Calculated properties

Formula  Symmetry  Case  Theory  Remark  Calculated smallest direct gap [eV]  experiment
hexagonal Na6SbBi  P-6m2  -  HSE06+D3(BJ)  -  0.474  -
α-quartz GeO2  P3121  -  HSE06@PBE  -  5.329  band gap = 6.6 eV (hexagonal, quartz type)
NaSnN  P63mc  (11-20) surface, 10.0 Å film  LDA  -  0.714  -
anatase-type zirconia  -  (110) facet, thickness t = 5.7 Å  PBE  -  3.945  bulk ZrO2 (monoclinic, P21/c): smallest direct gap = 5.3 eV (electron energy loss spectroscopy)
monoclinic Ge4SSeTe2  Pm  sheet, 2-layer  HSE06@PBE  -  0.598  -
rhombohedral silver indium telluride  R3m  (11-20) facet, thickness t = 8.8 Å  PBEsol  -  0.476  bulk AgInTe2 (I-42d): smallest direct gap = 1.12 eV (300 K, absorption)
monoclinic Bi4S3Se3  C2/m  -  PBE+D3  -  0.323  -
Ge3STe2  Cm  (010) surface, 4.0 Å film  HSE06@PBE  -  1.285  -
TlBiSeTe  R3m  (11-20) surface, 8.7 Å film  HSE06@PBE  -  1.538  -
hexagonal cadmium telluride  -  (10-10) facet, thickness t = 12.1 Å  HSE06@PBE  -  1.824  CdTe (P63mc): band gap = 1.47 eV (film, UV-Vis absorption)
cubic indium nitride  -  (110) facet, thickness t = 7.1 Å  revTPSS  -  0.652  bulk InN (zincblende, F-43m): band gap = 0.61 eV (direct)
hexagonal Ge3C  P-6m2  (11-20) facet, thickness t = 9.1 Å  PBE+D3(BJ)  doubtful: the gap is so narrow that the bands may be crossed or inverted  0.240  -
β-NaFeO2-type magnesium silicon nitride  -  -  PBE0@PBE  -  6.641  MgSiN2 (Pna21): smallest direct gap = 6.35 eV (film, optical transmittance)
tetragonal ZnCdO2  P4/mmm  (110) facet, thickness t = 9.0 Å  r²SCAN+D4  -  1.995  -
Hf2ZrTiN4Br4  Fmm2  sheet, 1 layer  HSEsol  -  2.524  -
monoclinic Li3GaAl2O6  C2/m  (100) facet, thickness t = 8.7 Å  revPBE  -  2.511  -
hexagonal Na3Cl2Br  P-6m2  (11-20) facet, thickness t = 4.0 Å  HSE06  -  6.044  -
Ga4AlAs5  I-4  (100) surface, 18.0 Å film  HSE06@PBE  -  1.600  Al0.2Ga0.8As (alloy, F-43m): band gap = 1.76 eV (film, low temperature, -400 mV bias, photocurrent onset)
orthorhombic In2GaP2As  Imm2  (010) facet, thickness t = 6.1 Å  PBE  -  0.863  -
anduoite (ruthenium diarsenide)  -  (010) facet, thickness t = 9.3 Å  HSE06  doubtful: the step to a band edge, which was taken from another method's bands, may not hold here  0.910  -
tetragonal GaAlN2  P-4m2  -  PBEsol  -  2.685  -
orthorhombic Ba3P4  Fdd2  (010) facet, thickness t = 13.8 Å  HSE06@PBE  -  1.042  -
rhombohedral In5P3Sb2  R3m  (11-20) facet, thickness t = 4.3 Å  PBE0  -  2.899  -
tetragonal In3P2Sb  I-4m2  (100) facet, thickness t = 8.6 Å  PW91  -  0.718  -